Calculated properties

Task: estimate the r²SCAN+D4 result for RhTe$_{6}$Br$_{3}$ (space group R$\bar{3}$c).
Answer: minimum splitting between the top two valence bands near the VBM 0.00 eV, m$_{h}$* along the lightest direction 0.89 m_0, maximum eigenvalue of the hole effective-mass tensor 1.12 m_0, separation ΔE between the top valence band and the next lower band at the hole band edge 0.00 eV, energy of the lowest opposite-spin conduction state above the conduction band minimum 0.00 eV and larger of the average electron and hole effective masses 0.95 m_0

Q: What does r²SCAN+D4 give for AgI-IV?
A: The minimum splitting between the top two valence bands near the VBM is 0.00 eV, the m$_{h}$* along the lightest direction is 0.72 m_0, the maximum eigenvalue of the hole effective-mass tensor is 0.93 m_0, the separation ΔE between the top valence band and the next lower band at the hole band edge is 0.00 eV and the average in-plane electron effective mass is 0.25 m_0.

Q: What does r²SCAN+D4 give for Cd$_{3}$Se$_{2}$Br$_{2}$ (space group P$\bar{4}$m2)?
A: The minimum splitting between the top two valence bands near the VBM is 0.00 eV, the m$_{h}$* along the lightest direction is 0.79 m_0, the maximum eigenvalue of the hole effective-mass tensor is 3.62 m_0, the separation ΔE between the top valence band and the next lower band at the hole band edge is 0.00 eV and the average in-plane electron effective mass is 0.19 m_0.

Q: What does r²SCAN+D4 give for GaSeCl (space group Pnnm)?
A: The minimum splitting between the top two valence bands near the VBM is 0.00 eV, the m$_{h}$* along the lightest direction is 1.70 m_0, the maximum eigenvalue of the hole effective-mass tensor is 3.46 m_0, the separation ΔE between the top valence band and the next lower band at the hole band edge is 0.00 eV and the average in-plane hole effective mass is 3.19 m_0.

Q: What does r²SCAN+D4 give for beta-PtI$_{2}$?
A: The minimum splitting between the top two valence bands near the VBM is 0.00 eV, the m$_{h}$* along the lightest direction is 1.55 m_0, the maximum eigenvalue of the hole effective-mass tensor is 5.17 m_0, the separation ΔE between the top valence band and the next lower band at the hole band edge is 0.18 eV and the limited DOS effective mass of electrons is 2.62 m_0.

Task: estimate the r²SCAN+D4 result for GeAsTe$_{4}$I$_{3}$ (space group P3m1).
Answer: minimum splitting between the top two valence bands near the VBM 0.32 eV, m$_{h}$* along the lightest direction 1.40 m_0, maximum eigenvalue of the hole effective-mass tensor 40.46 m_0, separation ΔE between the top valence band and the next lower band at the hole band edge 0.35 eV and average in-plane electron effective mass 0.26 m_0

Task: estimate the r²SCAN+D4 result for Hg2SbBr (space group Pmma).
Answer: minimum splitting between the top two valence bands near the VBM 0.00 eV, m$_{h}$* along the lightest direction 0.23 m_0, maximum eigenvalue of the hole effective-mass tensor 2.13 m_0, separation ΔE between the top valence band and the next lower band at the hole band edge 0.24 eV and larger of the average electron and hole effective masses 0.46 m_0

Task: estimate the r²SCAN+D4 result for 3R-WS2 (space group R3m).
Answer: minimum splitting between the top two valence bands near the VBM 2.29 eV, m$_{h}$* along the lightest direction 0.66 m_0, maximum eigenvalue of the hole effective-mass tensor 0.74 m_0, separation ΔE between the top valence band and the next lower band at the hole band edge 2.43 eV and average in-plane electron effective mass 0.56 m_0
When WS2 (single-layer 2H, P63/mmc) is measured, the hole mass is 0.45 m_e (monolayer, doped, 85 K, ARPES).

Task: estimate the r²SCAN+D4 result for CdSb$_{2}$S$_{3}$Br$_{2}$ (space group C2/m).
Answer: minimum splitting between the top two valence bands near the VBM 0.06 eV, m$_{h}$* along the lightest direction 1.31 m_0, maximum eigenvalue of the hole effective-mass tensor 7.66 m_0, separation ΔE between the top valence band and the next lower band at the hole band edge 0.19 eV, in-plane m*$_{e}$,max/m*$_{e}$,min 8.1 and smallest principal electron effective mass in the layer plane 0.16 m_0

Task: estimate the r²SCAN+U+rVV10 result for Tl$_{2}$MnVCl$_{6}$ (space group Fm$\bar{3}$m).
Answer: minimum splitting between the top two valence bands near the VBM 0.00 eV, m$_{h}$* along the lightest direction 4.12 m_0, maximum eigenvalue of the hole effective-mass tensor 4.12 m_0 and separation ΔE between the top valence band and the next lower band at the hole band edge 0.00 eV

Task: estimate the r²SCAN+U result for CuCrO$_{2}$ (space group I4$_{1}$/amd).
Answer: minimum splitting between the top two valence bands near the VBM 0.01 eV, m$_{h}$* along the lightest direction 4.75 m_0, maximum eigenvalue of the hole effective-mass tensor 6.55 m_0, separation ΔE between the top valence band and the next lower band at the hole band edge 0.24 eV, energy of the lowest opposite-spin conduction state above the conduction band minimum 0.00 eV and energy separation between the VBM and the opposite-spin valence band edge 0.00 eV

Q: What does r²SCAN+D4 give for CdZrBr$_{6}$ (space group P$\bar{3}$1c)?
A: The minimum splitting between the top two valence bands near the VBM is 0.00 eV, the m$_{h}$* along the lightest direction is 4.30 m_0, the maximum eigenvalue of the hole effective-mass tensor is 6.04 m_0, the separation ΔE between the top valence band and the next lower band at the hole band edge is 0.00 eV and the average in-plane electron effective mass is 1.62 m_0.